DFT results

Crystal  Symmetry  Case  experiment  Theory  Remark  Result
SrMnO3  Pm-3m  -  -  BLYP  not the ground state  net magnetization 0.61 μB/atom
ScZnInO4  R3m  +2% equibiaxial strain in (0001)  -  SevenNet-l3i5 (machine-learned potential)  -  strain energy 8.680 meV per atom; half-trace of the in-plane stress tensor (compression negative) 5.114 GPa
Sn2BiTaO6  R-3  -  -  MACE-MPA-0 (machine-learned potential)  without LO-TO splitting  highest Γ-point phonon frequency 700 1/cm
Hf2TiCrN4  P2/m  +1.5% equibiaxial strain in (100)  -  GGA-PBE  -  longest Hf–X distance (X = first-shell neighbor) 2.234 Å; out-of-plane strain ε_⊥ for the (100) orientation -1.050 %
CuPt-ordered Ga2PAs  R3m  [11-20] axis strained uniaxially by +1.5%  -  GGA-PBE  without LO-TO splitting  highest Γ-point phonon frequency 337 1/cm
Cs2LuAgI6  Fm-3m  +2.25% [110]/[001] shear strain  -  GGA-PBEsol  -  mean nearest-neighbour (NN) spacing 3.182 Å; shortest Lu nearest-neighbour distance 2.940 Å; longest Lu–X distance (X = first-shell neighbor) 2.940 Å
TiSiC2  P3m1  (0001) in-plane biaxial strain of +2%, no out-of-plane cell relaxation  -  PBE0  -  theoretical smallest direct gap 2.397 eV
SrPbZrTiO6  Pmm2  [001] axis strained uniaxially by -1.5%  -  PET-MAD-S 1.6 (machine-learned potential)  -  mean atomic volume 13.4 Å³/atom
Na2MgGeO4  C2/m  -1.5% biaxial strain in the (001) plane  -  GGA-PBEsol  -  mean atomic volume 10.1 Å³/atom
Sr2NbTiO6  P4/mmm  -  -  r2SCAN meta-GGA  -  average DOS within approximately ±0.2 eV of the Fermi level 0.185 states/eV per atom
Ga2AlN3  P3m1  +1% biaxial strain in the (0001) plane  -  PET-OMat-S+D3(BJ) (machine-learned potential)  -  mean atomic volume 11.3 Å³/atom
B8 FeO  -  [11-20] axis strained uniaxially by +1.5%  FeO (Fm-3m): ordered moment = 4.03 μB (for Fe, for the composition Fe₀.₉₉O, at 8 K, by neutron diffraction, on a powder)  GGA-PBEsol  -  average DOS within approximately ±0.2 eV of the Fermi level 0.804 states/eV per atom; mean magnitude of the group velocity on the Fermi surface 1.863 10⁵ m/s; largest atomic spin magnetic moment 3.350 μB
fluorite PrO2  -  under 4 GPa pressure  -  GGA-PBEsol  -  wavenumber of the lowest-lying optical phonon at the Brillouin zone centre (negative if imaginary) 306.7 1/cm
SiGe5N8  Pm  -  -  HSE06 hybrid DFT  -  theoretical smallest direct gap 4.125 eV
Ag5Cl4Br  C2/m  -3% biaxial strain in the (001) plane  -  GGA-PBEsol  -  strain energy 4.886 meV per atom; half-trace of the in-plane stress tensor (compression negative) -1.215 GPa
MgSnN2  P3m1  under 10 GPa pressure  -  GGA-PBEsol  -  (V − V_0)/V_0 -6.755 %
InAl3O6  R3  -  -  MACE-MPA-0 (machine-learned potential)  -  elastic constant C44 98.87 GPa; Poisson's ratio (Hill) 0.272; longitudinal acoustic velocity (polycrystalline average) 8.344 km/s; v_t (polycrystal) 4.672 km/s; Debye characteristic temperature from elastic data 725.9 K
AgLiTa2O6  Cmmm  -  -  GGA-PBE  -  direction-averaged hole mass m_h (harmonic mean) 0.905 m0
Cd2STe  P-4m2  +1% equibiaxial strain in (110)  -  HSE06@PBE  -  theoretical smallest direct gap 1.075 eV
HfZrNbN3  P3m1  +2.4% equibiaxial strain in (10-10)  -  PET-MAD-S 1.6 (machine-learned potential)  -  mean atomic volume 11.9 Å³/atom
NbSi4C3Ge2  P3m1  -  -  GGA-PBEsol  -  a 3.025 Å; cell length c 17.25 Å; ρ 4.698 g cm⁻³; mean nearest-neighbour (NN) spacing 2.081 Å; shortest C nearest-neighbour distance 1.844 Å; longest C–X distance (X = first-shell neighbor) 1.926 Å
GaAl2N3  P63mc  +3.6% [1-100]/[0001] shear strain  GaAl2N3 (alloy, P63mc): band gap = 4.87 eV (film, optical transmittance and reflectance)  HSE06 hybrid DFT  -  theoretical VBM–CBM gap 4.28 eV
In2GaP3  Imm2  -  -  PET-OMat-S (machine-learned potential)  -  Hill shear modulus 34.98 GPa; Young's modulus (Voigt–Reuss–Hill average) 88.51 GPa; Poisson's ratio (Hill) 0.265; estimated Vickers hardness (empirical correlation) 5.283 GPa; longitudinal acoustic velocity (polycrystalline average) 4.965 km/s; v_t (polycrystal) 2.807 km/s
Cd2SSe  -  two-dimensional crystal  -  GGA-PBE  -  CBM effective mass 0.49 m0
MgPb4S3Se2  Cm  -  -  r2SCAN meta-GGA  -  theoretical VBM–CBM gap 0.94 eV
IrCu3Al8  C222  (010) in-plane biaxial strain of +3%, no out-of-plane cell relaxation  -  PET-OMAD-S (machine-learned potential)  -  strain energy 18.90 meV per atom; half-trace of the in-plane stress tensor (compression negative) 6.324 GPa
tetragonal Ruddlesden-Popper Sr3Hf2O7  I4/mmm  [110] axis strained uniaxially by +1%  -  SevenNet-l3i5 (machine-learned potential)  -  strain energy 0.853 meV per atom; uniaxial stress σ (positive in tension) 1.826 GPa
NaTl-type LiCd  -  -  -  PET-OMAD-S (machine-learned potential)  -  mean atomic volume 18.0 Å³/atom
InGaAl8P10  Cm  in the InGaAl8As10 lattice  -  GGA-PBE  -  direction-averaged hole mass m_h (harmonic mean) 0.300 m0
HgZnSe2  P-3m1  -  -  r2SCAN+D3(BJ)  doubtful  theoretical VBM–CBM gap 0.70 eV
pyrargyrite Ag3SbS3  -  -  formation enthalpy = -141 kJ/mol (powder, 298 K, EMF with solid electrolyte)  DFT-LDA  doubtful: it includes the strain energy of another functional's geometry  enthalpy of formation -0.16 eV/atom
GaAl3O6  Cm  +2.4% shear strain between [100] and [010]  -  GGA-PBEsol  -  CBM effective mass 0.36 m0